We ran GGA-PBEsol on CuBa2H6 [Cmce, #64] and found that its cell volume per atom is 13.1 Å³/atom.
In experiments on unstrained Na4SiO4 (P-1), the volume is 12.71 Å³/atom (diffraction). When sodium orthosilicate [P-1, #2] (-1% uniaxial strain along [010]) is calculated with PET-OMat-S (machine-learned potential), the cell volume per atom is 13.1 Å³/atom.
When InGa4N5 [R3m] (+1.5% shear strain between [11-20] and [1-100]) is calculated with GGA-PBE, the electron effective mass is 0.09 mₑ.
We ran PBE0@PBE on Ga2PbO4 [Cc, #9] (+1.5% biaxial strain in the (001) plane) and found that its theoretical minimum direct energy gap is 5.639 eV.
We ran Stillinger-Weber (force field) on ZnCdSe2 [R3m, #160] and found that its C44 is 24.53 GPa, its polycrystalline Poisson's ratio ν (Hill average) is 0.286, its longitudinal wave velocity of the polycrystalline aggregate is 4.248 km/s, its speed of sound (shear waves, polycrystal) is 2.325 km/s and its ΘD (elastic) is 263.7 K.
We ran PET-OMat-S (machine-learned potential) on Al2CaSrO6 [P4/mmm, #123] (at 6 GPa) and found that its cell volume per atom is 10.6 Å³/atom.
When Nb2Zr3O10 [C2/m, #12] (-0.8% uniaxial strain along [100]) is calculated with GGA-PBEsol, the a-axis lattice constant is 11.69 Å, the b-axis length is 3.570 Å, the lattice parameter c is 8.691 Å, the density ρ is 6.519 g/cc, the average nearest-neighbor distance ⟨dNN⟩ is 2.148 Å and the minimum first-shell coordination distance d_min of O is 2.119 Å.
When In2GaP3 [P3m1] (-0.75% uniaxial strain along [0001]) is calculated with HSE06@PBE, the theoretical minimum direct energy gap is 1.335 eV.
We ran GGA-PBE on Co3ZnSi5 [P3m1] (+1.2% biaxial strain in the (0001) plane) and found that its a-axis lattice constant is 3.833 Å, its lattice parameter c is 9.459 Å, its density ρ is 5.279 g/cc, its average nearest-neighbor distance ⟨dNN⟩ is 2.315 Å, its minimum first-shell coordination distance d_min of Zn is 2.398 Å and its longest Zn bond length in the first coordination shell is 2.806 Å.
When Ge3HfO8 [Immm, #71] is calculated with GGA-PBEsol, the cell volume per atom is 10.2 Å³/atom.
When HgSiSb2 [R3m] (at 4.5 GPa) is calculated with MACE-MPA-0 (machine-learned potential), the cell volume per atom is 29.5 Å³/atom.
We ran GGA-PBE on HfWN2 [P-6m2] and found that its incompressibility is 287 GPa.
We ran GGA-PBEsol on YHfZr3AlN2 [P3m1] (at 5 GPa) and found that its DOS(EF) is 0.592 states/eV per atom.
When InAuPCl [Pmn21, #31] is calculated with MACE-MPA-0 (machine-learned potential) (remark: doubtful: it includes the strain energy of another functional's geometry), the formation energy is -0.18 eV per atom.
We ran PET-OMat-S (machine-learned potential) on ZnK6Se4 [P63mc, #186] (+0.75% biaxial strain in the (0001) plane) and found that its total energy per atom referenced to zero strain is 0.412 meV atom⁻¹ and its mean in-plane stress (negative in compression) is 0.256 GPa.
When InSbSe3 [R3m] (-0.75% biaxial strain in the (0001) plane) is calculated with rVV10 (remark: without LO-TO splitting), the maximum zone-center phonon frequency (no LO-TO splitting) is 195 cm^-1.
When indium tantalate [P-4m2, #115] (on the lattice of TiTaO4) is calculated with GGA-PBE, the theoretical minimum direct energy gap is 3.266 eV.
When K2AgSbS4 [Fddd] is calculated with r²SCAN, the electron effective mass is 0.40 mₑ.
We ran HSE03 on YScInN3 [Imm2] and found that its theoretical energy band gap is 2.05 eV.
We ran MACE-MPA-0 (machine-learned potential) on Ni2PdMn [R3m, #160] (remark: not the ground state) and found that its polycrystalline shear modulus in the Voigt-Reuss-Hill approximation is 62.29 GPa, its E_Hill is 162.1 GPa, its C11 is 204.2 GPa, its C12 is 75.45 GPa, its C13 is 95.20 GPa and its C33 is 313.1 GPa.
When SbTe2 [P-3m1, #164] is calculated with r²SCAN (remark: doubtful: the k-mesh, or the interpolation on it, may be too coarse), the density of states within about 0.2 eV of the Fermi energy is 0.720 states/eV per atom and the ⟨vF⟩ is 7.900 10⁵ m/s.
We ran PET-OMat-S (machine-learned potential) on an isolated sheet of TaWS2Te2 and found that its formation energy is -0.54 eV per atom.
As measured, YTaO4 (P2/c) at ambient pressure has a volume of 12.22 Å³/atom (diffraction). We ran SevenNet-0+D3(BJ) (machine-learned potential) on M'-yttrium tantalate [P2/c, #13] (at 15 GPa) and found that its cell volume per atom is 11.4 Å³/atom.
When K2CoNiO4 [P-3m1] is calculated with SevenNet-0 (machine-learned potential), the cell volume per atom is 12.4 Å³/atom.